| Crystal | Symmetry | Case | Functional | Remark | Result | lab value |
|---|---|---|---|---|---|---|
| triclinic AlTaO₄ | P1, no. 1 | using the GaTaO₄ cell parameters | HSE06 | - | calculated smallest direct gap 4.627 eV | - |
| triclinic C₁₄H₁₂N₂S₄ | P1̄, no. 2 | at 2 GPa | HSE06+D3(BJ) | - | calculated smallest direct gap 1.659 eV | - |
| trigonal W₃S₂Se₂Te₂ | P3m1, no. 156 | (0001) in-plane biaxial strain of -2% | rev-vdW-DF2 | doubtful: the gap is so narrow that the bands may be crossed or inverted | calculated smallest direct gap 0.468 eV | - |
| orthorhombic K₂TlPO₄ | Imm2, no. 44 | - | HSE06 | - | calculated smallest direct gap 5.059 eV; harmonic mean of the directional hole effective masses 1.181 m0 | - |
| monoclinic K₂H₂Te | C2/c, no. 15 | - | evGW0@r2SCAN | - | calculated smallest direct gap 5.482 eV | - |
| MgZn6S6Se | R3m | - | EV93 | - | calculated smallest direct gap 2.336 eV | - |
| monoclinic Cd₃Sn₂SeTe₄ | Cm, no. 8 | using the Pb₃Sn₂SeTe₄ cell parameters | r2SCAN | - | calculated smallest direct gap 0.754 eV | - |
| monoclinic Mg₂Cd₅STe₆ | Cm, no. 8 | under uniaxial strain of +1% in the [010] direction | r2SCAN | - | calculated smallest direct gap 1.421 eV | - |
| tetragonal Rb₂SnBr₂I₂ | I4/mmm, no. 139 | - | HSE06 | - | calculated smallest direct gap 1.622 eV; harmonic mean of the directional hole effective masses 0.179 m0; VRH shear modulus G 5.74 GPa; Young's modulus E in the Hill approximation 15.07 GPa; c11 34.11 GPa; c12 4.94 GPa | - |
| orthorhombic TiS₃ | Cmcm, no. 63 | - | B1WC | - | calculated smallest direct gap 1.069 eV | TiS3 (P21/m): band gap 1.0 eV |
| orthorhombic Ga₂AlN₂P | Imm2, no. 44 | - | HSE06 | - | calculated smallest direct gap 1.080 eV | - |
| monoclinic LuS₂ | P2₁/c, no. 14 | - | HSE06 | - | calculated smallest direct gap 2.094 eV | - |
| tetragonal Ba₂PH | P4/nmm, no. 129 | using the Ba₂AsH cell parameters | HSE06 | - | calculated smallest direct gap 1.415 eV; c11 21.48 GPa; c12 52.14 GPa; c13 12.25 GPa; c33 78.95 GPa; c44 9.60 GPa | - |
| Ag3InAl2Se6 | I-4 | - | HSE06 | - | calculated smallest direct gap 1.812 eV | - |
| trigonal Fr₂HfCl₆ | P3̄m1, no. 164 | - | r2SCAN0 | - | calculated smallest direct gap 6.698 eV | - |
| orthorhombic ordered Rb₀.₅Na₂.₅As | Immm, no. 71 | (010) in-plane biaxial strain of +1% | HSE06 | - | calculated smallest direct gap 0.362 eV; elastic strain energy 0.781 meV per atom; average of the two in-plane principal stresses (tension taken as positive) 0.344 GPa | - |
| monoclinic C₁₆H₁₁BrO | P2₁/c, no. 14 | at 0.5 GPa | DD-PBE0+SOC | - | calculated smallest direct gap 3.651 eV | - |
| Au2SiSe3 | Cmc21 | - | PBEsol | - | calculated smallest direct gap 1.156 eV | - |
| tetragonal SnSe | I4/m, no. 87 | (001) in-plane biaxial strain of +0.8% | r2SCAN | - | calculated smallest direct gap 1.560 eV | unstrained SnSe (orthorhombic (GeS-type, Pnma)): smallest direct gap 1.07 eV (single crystal, 20 K, photoreflectance) |
| tetragonal Nb₂Co₂SiGe | P4̄m2, no. 115 | under uniaxial strain of +1.2% in the [001] direction | r2SCAN | - | calculated smallest direct gap 1.540 eV | - |
| trigonal ScPbIO₆ | P312, no. 149 | - | B3LYP | - | calculated smallest direct gap 3.640 eV | - |
| orthorhombic CaZrO3 | Pnma | at 8 GPa | DD-r2SCANH | - | calculated smallest direct gap 6.592 eV | - |
| tetragonal Ga₂Te₅ | I4/m, no. 87 | uniaxial ε_[100] = +3%, ε_⊥ = 0 | HSE06 | - | calculated smallest direct gap 1.758 eV | Ga2Te5 (I4/m): smallest direct gap 1.36 eV (film, optical absorption corrected for scattering) |
| monoclinic YLuSi₂O₇ | C2, no. 5 | using the YLuGe₂O₇ cell parameters | HSE06 | - | calculated smallest direct gap 6.302 eV | - |